* B2 ZnTi: PW91 (remark: doubtful: it includes the strain energy of another functional's geometry) energy of formation -0.18 eV per atom
* indium monotelluride (InTe), 2D sheet: DFT-PBEsol electron affinity 3.81 eV
* TaN (P-62m), -3% biaxial strain in the (0001) plane: rVV10 (remark: doubtful) density of states within about 0.2 eV of the Fermi level 0.088 states/eV per atom
* titanium carbide (TiC) (P6$_3$/mmc): PW91 density of states within about 0.2 eV of the Fermi level 0.121 states/eV per atom
* ZnSiS$_3$ (R3c), +1% uniaxial strain along [0001]: PET-OMat-S (machine-learned potential) volume 17.4 Å³ per atom
* SnMg$_3$O (Pm$\bar{3}$m): r²SCAN+rVV10 shear modulus (Hill average) 54.61 GPa, Young's modulus (Hill average) 133.4 GPa, elastic constant C11 142.1 GPa, elastic constant C12 48.61 GPa, elastic constant C44 60.61 GPa
* HfNb2TiO8 (Pm), +2.4% uniaxial strain along [100]: DFT-PBEsol volume 11.6 Å³ per atom
* ordered In$_{1.5}$Ga$_{0.5}$O$_3$ (R32), +1.5% biaxial strain in the (10-10) plane: DFT-PBEsol (remark: doubtful) hole mass (harmonic mean over directions) 1.669 m_e
* nitratine (sodium nitrate) (R$\bar{3}$c): DFT-r2SCAN volume 12.0 Å³ per atom [observed: volume = 12.28 Å³/atom (diffraction)]
* SnZrSe$_4$ (P$\bar{4}$m2): DFT-PBE density of states within about 0.2 eV of the Fermi level 0.196 states/eV per atom, elastic constant C11 72.62 GPa, elastic constant C12 83.54 GPa, elastic constant C13 32.57 GPa, elastic constant C33 65.31 GPa, elastic constant C44 -12.48 GPa
* Ga$_3$YO$_6$ (R3), -2% biaxial strain in the (0001) plane: MACE-MPA-0 (machine-learned potential) volume 10.8 Å³ per atom
* NaInTe2 (I4/mcm), at 0.5 GPa: GLLB-SC hole mass (harmonic mean over directions) 0.539 m_e
* TaNbSi (P3m1): DFT-PBE density 9.428 g/cm³, mean distance to the nearest neighbour 2.556 Å, lattice constant a 3.358 Å, lattice constant c 5.444 Å, mean distance from the Si site to its 6 nearest neighbours 2.558 Å
* CrCa$_2$As$_2$O$_9$ (P2$_1$/m): DFT-r2SCAN net moment 0.14 μB per atom
* PdPtCoFe (Pmmm): EAM (force field) shear modulus (Hill average) 59.82 GPa, Young's modulus (Hill average) 163.8 GPa, Poisson's ratio (Hill average) 0.369, longitudinal speed of sound in a polycrystal 4.656 km/s, transverse speed of sound in a polycrystal 2.118 km/s, elastic Debye temperature 302.6 K
* H$_2$FeO$_2$, 2D sheet, +0.5% biaxial strain in its plane: DFT-PBEsol net moment 0.80 μB per atom
* Sn$_3$SSe$_3$Te$_2$, 2D sheet: DFT-r2SCAN (remark: doubtful) electron affinity 5.53 eV
* PtPd$_2$Li$_2$SN$_8$ (C2/m), +2.25% shear strain between [010] and [001]: PET-OMat-S (machine-learned potential) energy relative to the unstrained cell 0.625 meV/atom, shear stress 0.748 GPa
* Co$_5$Fe (Cm), +5.4% shear strain between [001] and [010]: DFT-PBEsol net moment 1.70 μB per atom
* ordered Ga$_{0.25}$In$_{0.75}$N (Pm), -1% biaxial strain in the (001) plane: PET-MAD-S 1.6 (machine-learned potential) volume 14.3 Å³ per atom
* FeTl$_2$F$_4$ (P4$_1$22): PBE+U energy of formation -2.23 eV per atom
* SnSe2 (Ibam): r²SCAN+rVV10 mean electron mass 0.49 electron masses [observed: SnSe2 (trigonal, P-3m1): electron mass = 2.9 m_e (density-of-states)]
* cadmium metasilicate (CdSiO$_3$) (C2/m): HSE06@PBE calculated smallest direct gap 3.883 eV [observed: CdSiO3 (P21/c): band gap = 5.1 eV (powder, 10 K, synchrotron UV-VUV luminescence excitation edge)]
* BiSbTe3, sheet, +3% biaxial strain in its plane: DFT-r2SCAN (remark: doubtful) ionization potential 5.55 eV